DFT-PBE run on NiTa2O6 (Immm) finished: largest atomic moment = 1.50 μB, magnetisation = 0.00 T, lead of parallel spins over the best other order = -8 meV per magnetic atom [experimental value: NiTa2O6 (P42/mnm): ordered moment 1.6 μB (for Ni, 1.5 K, neutron powder diffraction)]
DFT-PBE run on B₃O₆Si (C2, No. 5) finished: density = 0.89 g/cm³, energy above competing phases = 66 meV/atom, cohesive energy = 6.56 eV/atom